Simulation summary

r2SCAN+rVV10 predicts that SrNiO3 [Pm-3m] (remark: doubtful) has a total magnetic moment per atom of 0.3 Bohr magnetons per atom.
rev-vdW-DF2 gives W2ReSSe5 [Cm] (+1.5% biaxial strain in the (001) plane) a density of states N(E) averaged over approximately EF ± 0.2 eV of 0.459 states/eV per atom, an E(ε) − E(0) of 4.858 meV per atom and a mean biaxial stress (tension positive) of 2.409 GPa.
PBEsol predicts that Ga₄Y₃N₇ [R3m] has a ΔHf of -0.8 eV per atom.
TASK predicts that SrLaAlO₄ [I4mm] has a theoretical band gap Eg of 4.5 eV.
mBEEF predicts that NpSb [P4/mmm] has a density of states N(E) averaged over approximately EF ± 0.2 eV of 2.954 states/eV per atom, an average Fermi velocity of 1.159 10⁵ m/s, a near-EF spin polarization of 94.23 % and a maximum local spin moment of 4.391 Bohr magnetons. Measurements on NpSb (Fm-3m) find an ordered moment of 2.5 μB (polycrystal, for Np).
r²SCAN gives BaSnTi2O6 [Cm] an average volume per atom of 13 A^3/atom.
PET-OMat-S (machine-learned potential) gives NiAu₂CuSn₂ [Immm] (remark: without LO-TO splitting) a highest Γ-point phonon frequency of 178 cm⁻¹.
mTASK gives FeCo₅Ga₄ [P4/mmm] a total magnetic moment per atom of 0.6 Bohr magnetons per atom.
mBEEF gives BaGe₅ [P6/mmm] (remark: doubtful) a density of states N(E) averaged over approximately EF ± 0.2 eV of 0.307 states/eV per atom.
PET-OMat-S (machine-learned potential) gives SnGeSe₂ [R3̄m] (+3% uniaxial strain along [11-20]) an E(ε) − E(0) of 3.418 meV per atom and a uniaxial stress (tension positive) of 1.468 GPa.
mBEEF gives ScTaN₂O [Fmmm] a hole conductivity effective mass (directional harmonic mean) of 0.387 m_e.
MACE-MPA-0 (machine-learned potential) predicts that NaPb₄Ta₃O₁₂ [Im3̄m] has an isotropic aggregate VP of 4.862 km/s, an aggregate shear-wave velocity VS of 2.626 km/s and an elastic Debye temperature θD of 361.0 K.